formula & symmetry & case & theory & remark & mean atomic volume [Å^3/atom] & experimental value \\
\hline
ordered CoS$_{0.5}$Se$_{0.5}$ & No. 99 & - & DFT (LDA) & - & 15.6 & - \\
L12 Rh$_{3}$V & - & - & DFT-PBEsol & - & 13.3 & volume 13.66 Å³/atom (diffraction) \\
WTiO$_{5}$ & No. 25 & - & DFT-PBEsol & - & 13.1 & - \\
SnGeSeTe & No. 160 & - & DFT-PBE & - & 28.6 & - \\
SnAl$_{2}$MgO$_{6}$ & No. 155 & at 12 GPa & DFT-PBEsol & - & 9.0 & - \\
rhombohedral BTO & No. 160 & -2.4% biaxial strain in the (0001) plane & DFT (LDA) & - & 11.9 & unstrained BaTiO3 (R3m): volume 12.84 Å³/atom (diffraction) \\
SnSSe & No. 12 & - & DFT (LDA) & - & 23.3 & - \\
Ni2GeSi & Pmc21 & -1.2% biaxial strain in the (001) plane & DFT-PBEsol & - & 12.4 & - \\
AlGaInP$_{3}$ & No. 44 & +1% biaxial strain in the (001) plane & DFT-PBEsol & - & 22.1 & - \\
L12 MnZn3 & Pm-3m & - & DFT-PBE & not the ground state & 13.8 & volume 14.38 Å³/atom (diffraction) \\
ThRh2 & P63/mmc & at 6 GPa & DFT-r2SCAN & - & 18.3 & ThRh2 (P63/mmc) at ambient pressure: volume 18.09 Å³/atom (diffraction) \\
ZrPbSi2O8 & Pmmm & - & DFT-PBE & - & 11.1 & - \\